crystal; space group; system; method; remark; result; experimental value
phosphorus; R-3m, no. 166; -1.2% strain applied along the [0001] axis; rVV10; -; atomic volume 25.3 Å³ per atom; unstrained P (Cmce): volume = 19.03 Å³/atom (293 K, diffraction)
La3YAu4Si4; C2/m, no. 12; -; r2SCAN+SOC; -; D(E) averaged from about 0.4 eV below to about 0.4 eV above E_F 0.447 states/eV per atom; -
CaTeSe2; P4mm; -; GGA-PBEsol; without LO-TO splitting; maximum zone-center phonon frequency (no LO-TO splitting) 147 1/cm; -
BiGaTe3; R3m, no. 160; -; HSE; -; D(E) averaged from about 0.2 eV below to about 0.2 eV above E_F 0.551 states/eV per atom; -
Nb4W2CoAg; R-3m, no. 166; keeping the Nb4W2CoCu lattice; r²SCAN; -; "mean distance to the closest neighbouring atom 2.694 Å; ⟨d_NN⟩ (Ag site, 8-fold coordination) 2.795 Å"; -
HfZr3Mo2Si4; Amm2, no. 38; -; r²SCAN; -; D(E) averaged from about 0.2 eV below to about 0.2 eV above E_F 0.330 states/eV per atom; -
Nb8Ni3Ru; C2/m, no. 12; -; HISS+SOC; doubtful: it relaxed to a cell whose proportions differ from the given one's by over 8%; theoretical VBM–CBM gap 0.00 eV; -
ScAg3As2O8; C2/m; +1.6% biaxial strain in the (100) plane; MS2; doubtful; directional harmonic mean hole mass ⟨1/m_h*⟩⁻¹ 3.892 m_e; -